Simulation summary

Cd1 F1 O2 Sb1 (space group P4/nmm); r2SCAN meta-GGA; E_form: -1.69 eV/atom
SrZnSb2 (space group Pnma); r²SCAN+rVV10; cell volume per atom: 27.6 Å^3/atom; vs experiment: volume 28.08 Å³/atom (diffraction)
hematite (Fe2O3); HSE06+D3; cell volume per atom: 9.9 Å^3/atom; vs experiment: volume 10.06 Å³/atom (diffraction)
Cl1 Cr1 O1 (space group Pmmn); r²SCAN+U (remark: the magnetic order is undecided); largest site-resolved magnetic moment: 2.47 Bohr magnetons; magnetization: 0.70 T; lowest energy among non-FM spin configurations, referenced to FM: 0.1 meV per magnetic atom
Cr1 Na1 Te2 (space group P-3m1); r2SCAN meta-GGA; density: 5.20 g/cm^3; energy relative to competing phases: -48 meV atom⁻¹; E_coh per atom: 3.04 eV/atom
Co1 Li1 Se1 (space group P4/nmm); r²SCAN+rVV10; cell volume per atom: 14.8 Å^3/atom
Dy1 Pd6 Rh1 (space group Fm-3m); r2SCAN meta-GGA; density: 11.93 g/cm^3; energy relative to competing phases: 50 meV atom⁻¹; electronic DOS g(E_F): 1.05 per eV per atom
Cu2 F6 Pb1 (space group C2); r2SCAN meta-GGA; cell volume per atom: 14.1 Å^3/atom
Mn3 O12 Sr3 W2 (space group P1); r²SCAN+U; density: 6.53 g/cm^3; energy relative to competing phases: 37 meV atom⁻¹
Lu2 O5 Se1 (space group P21/c); HSE06 hybrid DFT; cell volume per atom: 14.4 Å^3/atom
Cl1 F6 O2 Ru1 (space group P2/c); r²SCAN+rVV10; largest site-resolved magnetic moment: 1.57 Bohr magnetons; magnetization: 0.00 T; lowest energy among non-FM spin configurations, referenced to FM: -3 meV per magnetic atom
Ba2 F12 K2 V3 (space group P3); r²SCAN+rVV10; calculated electronic band gap: 2.46 eV
Mg1 P2 Sr2 (space group Pnma); r²SCAN+rVV10; E_form: -1.23 eV/atom
Cu1 S6 Zr3 (space group R-3), compare: mixture; DFT (PBEsol); PBEsol equilibrium volume: 19.26 Å^3/atom; E_form at the PBEsol level: -1.425 eV/atom
Be1 F6 Na1 Y1 (space group P21/m); r2SCAN meta-GGA; calculated min. direct gap: 7.91 eV
Ag1 Ga1 I4 (space group Cmcm); r2SCAN meta-GGA; calculated electronic band gap: 1.68 eV
Li2 Pb1 Pd1 (space group F-43m); DFT (PBE); cell volume per atom: 17.4 Å^3/atom
Cl4 Cs1 Hg1 Li1 (space group Ama2); r²SCAN+rVV10; density: 3.66 g/cm^3; energy relative to competing phases: 54 meV atom⁻¹; E_coh per atom: 2.82 eV/atom
orthorhombic BiTaO4; r2SCAN meta-GGA; cell volume per atom: 13.9 Å^3/atom; vs experiment: volume 13.72 Å³/atom (diffraction)
Co1 Ni1 O5 P1 (space group C2/c); r²SCAN+rVV10; maximal altermagnetic spin-splitting energy: 0.45 eV; avg. altermagnetic splitting ΔE_avg: 0.069 eV; stabilization energy of the best altermagnetic state over the best non-altermagnetic state: 0.0 meV per magnetic atom
CsMgFeSe3 (space group Cmcm); r²SCAN+rVV10; density: 4.48 g/cm^3; E_coh per atom: 3.69 eV/atom
O1 S1 Sn2 (space group Pmc21); optB86b-vdW; density: 5.21 g/cm^3
K2 Nb1 S3 (space group C2/m); r2SCAN meta-GGA; magnetization M: 0.00 μ_B/atom
Hg1 Se1 (space group R-3); HSE06 hybrid DFT; calculated electronic band gap: 2.15 eV; vs experiment: Hg1 Se1 (F-43m): band gap 0.0 eV (zero-gap material)